First-principles data

According to r²SCAN, Sr2CaAl7 [P-4m2] (remark: doubtful) has a density of states within about 0.2 eV of the Fermi level of 0.314 states/eV per atom.
At the PET-OMat-S (machine-learned potential) level, LaRu2AsP [I4mm] shows an elastic constant C44 of 35.46 GPa, a Poisson's ratio (Hill average) of 0.288, a longitudinal speed of sound in a polycrystal of 4.557 km/s, a transverse speed of sound in a polycrystal of 2.485 km/s and an elastic Debye temperature of 312.1 K.
At the PET-MAD-S 1.6+D3(BJ) (machine-learned potential) level, ZrBa₆O₈ [Fm3̄m] (+4.5% shear strain between [110] and [001]) shows an energy relative to the unstrained cell of 5.060 meV/atom and a shear stress of 1.661 GPa.
At the HSE03 level, InMnTiC [P6₃mc] shows a theoretical band gap of 0.00 eV.
At the PBEsol level, V2FeCo3 [C2] (+3% biaxial strain in the (001) plane) shows a volume of 11.4 Å³ per atom.
At the r²SCAN level, Ag₄Cu₄Ni [I4/mmm] shows a volume of 13.9 Å³ per atom.
In the lab, Mg2TiO4 (spinel, Fd-3m) shows a density of 3.53 g/cm³ (X-ray density). At the HSE06 level, magnesium orthotitanate [Imma] shows a density of 3.570 g/cm³, a mean distance to the nearest neighbour of 1.897 Å, a lattice constant a of 5.872 Å, a lattice constant b of 12.04 Å, a lattice constant c of 8.449 Å and a mean distance from the Ti site to its 4 nearest neighbours of 1.824 Å.
According to PBEsol, tungsten digermanide [I4/mmm] (+3.6% biaxial strain in the (001) plane) has a volume of 15.8 Å³ per atom.
At the LDA level, orthorhombic SnTi₃ (at 8 GPa) shows a theoretical band gap of 0.00 eV.
According to r²SCAN, IrRhSrGe₂ [I4̄m2] (+0.5% biaxial strain in the (110) plane) has a density of states within about 0.2 eV of the Fermi level of 0.245 states/eV per atom, an energy relative to the unstrained cell of 0.512 meV/atom and a mean in-plane stress, positive in tension of 0.997 GPa.
According to HSE06+D3(BJ), C₁₄H₁₀N₂ [P2₁/c] (at 1 GPa) has a lowest optical phonon at the zone centre (negative if imaginary) of 60.28 cm⁻¹.
At the r²SCAN level, Au₃Sr₄Sb [I4/mmm] (+1% biaxial strain in the (001) plane) shows a theoretical band gap of 0.00 eV.
According to MACE-MPA-0 (machine-learned potential), copper zinc silicon sulfide [Pmn2₁] (+1.5% uniaxial strain along [001], other dimensions held) has an energy relative to the unstrained cell of 1.830 meV/atom and a uniaxial stress, positive in tension of 2.090 GPa.
At the HSE06+D3(BJ) level, C2H4Sb4 [Cc] shows a theoretical smallest direct gap of 1.717 eV.
According to r²SCAN, Ni₂IrTa [P4/mmm] has an elastic constant C13 of 194.2 GPa, an elastic constant C33 of 376.7 GPa, an elastic constant C44 of 162.0 GPa, a Poisson's ratio (Hill average) of 0.294, a longitudinal speed of sound in a polycrystal of 5.350 km/s and a transverse speed of sound in a polycrystal of 2.890 km/s.
At the PET-MAD-S 1.6+D3(BJ) (machine-learned potential) level, Bi₂S₂ICl [P3m1] shows a lowest optical phonon at the zone centre (negative if imaginary) of 14.37 cm⁻¹.
According to PBEsol, AlIn₃P₂Sb₂ [Fmm2] has a volume of 28.1 Å³ per atom.
At the vdW-DF-cx level, PdSBr [C2/m] (+3% biaxial strain in the (001) plane, other dimensions held) shows a theoretical band gap of 0.42 eV.
At the vdW-DF2 level, Cd3PbTe4 [Pm-3m] shows a formation energy of -0.32 eV per atom.
At the SevenNet-0 (machine-learned potential) level, Pd₅Co₄ [I4/mmm] shows an elastic constant C44 of 90.67 GPa, a Poisson's ratio (Hill average) of 0.343, a longitudinal speed of sound in a polycrystal of 4.707 km/s, a transverse speed of sound in a polycrystal of 2.303 km/s and an elastic Debye temperature of 321.3 K.
According to LDA, Sb3Te4 [R-3m] (at 1.5 GPa) has a theoretical band gap of 0.00 eV.
According to r²SCAN, Al₇Cu₆Co [P2/m] has a shortest distance from Cu to its first shell of neighbours of 2.523 Å and a longest distance from Cu to its first shell of neighbours of 3.018 Å.
According to PET-OMat-S (machine-learned potential), W₂Ta₅ [C2/m] (-1.5% biaxial strain in the (001) plane) has an energy relative to the unstrained cell of 6.604 meV/atom and a mean in-plane stress, positive in tension of -4.093 GPa.
At the MACE-MPA-0 (machine-learned potential) level, Ni₂Co₂PtFe₂ [C2/m] (remark: without LO-TO splitting) shows a highest zone-center phonon of 227 cm⁻¹.
At the PBEsol level, Cd₃Au₄Ti₂ [P3̄m1] shows a volume of 17.6 Å³ per atom.
At the M06-2X level, Cs2Ca2AsSb [P4mm] (on the lattice of Cs2Sr2AsSb) shows a theoretical smallest direct gap of 3.526 eV.
According to mBEEF, In4SiS4 [Cc] (remark: doubtful: it includes the strain energy of another functional's geometry) has a formation energy of -0.44 eV per atom.
In the lab, unstrained C11H13ClN2O (P-1) shows a volume of 9.93 Å³/atom (296 K, diffraction). At the r²SCAN+D3(BJ) level, C₁₁H₁₃ClN₂O [P1̄] (+1.5% uniaxial strain along [100]) shows a volume of 9.5 Å³ per atom.
At the HSE06+D3(BJ) level, C2Cl16Si6 [P-1] (at 3 GPa) shows a theoretical band gap of 5.72 eV.
At the rev-vdW-DF2 level, SrB₂O₃F₂ [P31m] shows a theoretical smallest direct gap of 7.368 eV.
According to LDA, PbBeNa₂P₂ [P3m1] (remark: doubtful: the gap is so narrow that the bands may be inverted) has a hole mass (harmonic mean over directions) of 0.263 m_e.
According to PET-OMat-S (machine-learned potential), In₂Sb₂Al₃As₇ [R3m] (remark: without LO-TO splitting) has a highest zone-center phonon of 325 cm⁻¹.